crystal	space group	case	method	remark	result	lab value
(001)-oriented epsilon-FeSi surface	P213	d_slab = 6.6 Å	GGA-PBEsol	doubtful	surface energy σ 2.7 J/m²	-
(110)-oriented tetragonal ordered Ta0.5Nb0.5Ru surface	P4/mmm	d_slab = 8.7 Å	r²SCAN	doubtful: it includes the strain energy of another functional's geometry	surface energy σ 2.6 J/m²	-
triclinic HfTi2VO8	P-1	-	HSE	-	net magnetic moment μ 0.1 μ_B/atom	-
hexagonal close-packed Ni	-	-	GGA-PBEsol	-	density of states within about 0.4 eV of the Fermi energy 1.663 states/eV per atom; spin polarization ratio near the Fermi energy -68.68 %; maximum local spin moment 0.652 μ_B	Ni (Fm-3m): ordered moment = 0.6 μB (for Ni, reduced to saturation at 0 K)
Rh2Al9	-	(001)-oriented film, around 9 Å in thickness	GGA-PBEsol	-	density of states within about 0.2 eV of the Fermi energy 0.392 states/eV per atom	-
Li2CdSn	Fm-3m	-	GGA-PBEsol	doubtful	density of states within about 0.4 eV of the Fermi energy 0.247 states/eV per atom	-
Mg3ZnO4	Pm-3m	-	GGA-PBE	-	average ε∞ 3.725; orientationally averaged refractive index in the long-wavelength limit 1.930; optical anisotropy Δn (ne − no) 0.000	-
(11-20)-oriented trigonal Si2CGe surface	P3m1	d_slab = 8.6 Å	r²SCAN	-	surface energy σ 0.3 J/m²	-
orthorhombic Ti3NbSi8	Amm2	substitutional As on the Si site (As_Si) (next to 2 Nb, 4 Si and 2 Ti), doped with 12.5% arsenic	GGA-PBE	-	density of states within about 0.4 eV of the Fermi energy 0.432 states/eV per atom	-
(110)-oriented tetragonal NbP surface	I41md	d_slab = 5.9 Å	TPSS	-	work function φ 3.7 eV	-
rhombohedral InGaAsSb	R3m	-	r2SCAN+D4	-	density of states within about 0.4 eV of the Fermi energy 0.094 states/eV per atom	-
(110)-oriented tetragonal AlTaO4 surface	I41md	d_slab = 9.2 Å	GGA-PBEsol	-	valence band maximum below the vacuum level 8.0 eV	-
trigonal SiC	P3m1	substitutional Sb on the Si site (Sb_Si) (site 2 of 5), 1/20 substitution	GGA-PBEsol	-	lattice constant a 3.105 angstrom; lattice constant c 12.68 angstrom; average nearest-neighbor distance at the 4-coordinate dopant site 2.067 angstrom; lattice volume change on a per-atom basis 2.264 %	-
trigonal ZrSSe	P-3m1	2D slab, 3-layer slab	PBE+D3(BJ)	-	cleaving energy 0.5 J/m²	-
chalcopyrite ZnSnSb2	-	substitutional Ge on the Sb site (Ge_Sb), 1/16 substitution	r²SCAN	doubtful	ΔE_sub 0.6 eV	-
Pb4Sn2Sb2O13	Imm2	-	SevenNet-l3i5 (machine-learned potential)	-	V/N 15 Å^3/atom	-
TiSi	-	(010)-oriented film, around 9 Å in thickness	LDA	-	work function φ 4.2 eV	-
(010)-oriented monoclinic PdNiSi2 surface	P21/m	d_slab = 5.1 Å	GGA-PBE	-	surface energy σ 1.5 J/m²	-
tetragonal Ge2CO2	I-4m2	2D slab, 4-layer slab	HSE	-	valence band maximum below the vacuum level 8.4 eV	-
monoclinic InTaS2Se2	P21/c	-	GGA-PBE	doubtful: it includes the strain energy of another functional's geometry	formation energy -0.5 eV/atom	-
PtGe2	-	(100)-oriented film, ~12 Å thick, outermost Ge replaced by Cu	GGA-PBE	-	work function φ 4.2 eV	-
Ag	-	(0001) film, about 7 Å thick, with Cu for the outermost Ag	GGA-PBE	doubtful	work function φ 4.6 eV	-
CsAlS2	Fd-3m	-	GGA-PBE	-	isotropic Poisson ratio (VRH) 0.348; longitudinal wave speed cL in a polycrystal 4.423 km s⁻¹; polycrystalline shear wave velocity 2.136 km s⁻¹; θD from the mean sound velocity 222.4 K	-
FeSi-type RuSi	P213	neutral Si vacancy (V_Si), periodic cell with 32 atoms	LDA	-	average outward relaxation of the first-neighbor shell around the defect -0.043 angstrom; largest displacement of a host atom 0.105 angstrom	-
W3MoS4Se4	P3m1	-	GFN1-xTB (tight binding)	-	calculated width of the largest electronic gap close to EF 1.250 eV; calculated occupied-unoccupied gap 1.250 eV	-
hexagonal ordered MoS0.5Se1.5	P-6m2	substitutional I on the Se site (I_Se) (site 1 of 3), doped with 16.7% iodine	HSE	-	calculated occupied-unoccupied gap 0.000 eV	-
CuSe	P4/nmm	sheet, 1 layer	PBE+D3(BJ)	-	average nearest-neighbor distance 2.437 angstrom; height difference Δz between the highest and lowest atoms 3.265 angstrom; lattice constant a 3.618 angstrom	-
tetragonal ordered Mg0.5Zn0.5O	P4/mmm	substitutional La on the Mg site (La_Mg), 1/8 substitution	optB86b-vdW	doubtful: it includes the strain energy of another functional's geometry	ΔE_sub 1.4 eV	-
trigonal HfZrVSe6	P3m1	-	PBE+D3(BJ)	-	lattice constant a 4.180 angstrom; lattice constant c 13.21 angstrom; calculated density 6.603 g/cm³; average nearest-neighbor distance 2.684 angstrom; mean interlayer spacing ⟨d⟩ 13.21 angstrom	-
(10-10)-oriented hexagonal InSn surface	P63/mmc	d_slab = 4.0 Å	revPBE	doubtful	density of states within about 0.2 eV of the Fermi energy 0.716 states/eV per atom	-
CdZnTe2	P3m1	In substituting for Cd (site 1 of 3), 1 in 9	GGA-PBE	doubtful	ΔE_sub 0.8 eV	-
trigonal Na5LiF6	P-3m1	neutral F vacancy (V_F) (site 2 of 3), periodic cell with 36 atoms	GGA-PBE	-	average outward relaxation of the first-neighbor shell around the defect 0.064 angstrom; largest displacement of a host atom 0.066 angstrom	-